First-principles data

Formula; Space group; System; Method; Calculated widest gap near the Fermi level [eV]; Calculated gap between filled and empty levels [eV]; expt.
Ga3Al2N5; Imm2; -; DFT-PBEsol; 2.530; 2.530; Al0.4Ga0.6N (alloy, wurtzite, P63mc): band gap 4.22 eV (film, 295 K, optical transmission)
Sr2AgAuO4; C2/m; neutral F interstitial defect, 24-atom cell; AM05; 1.334; 0.000; -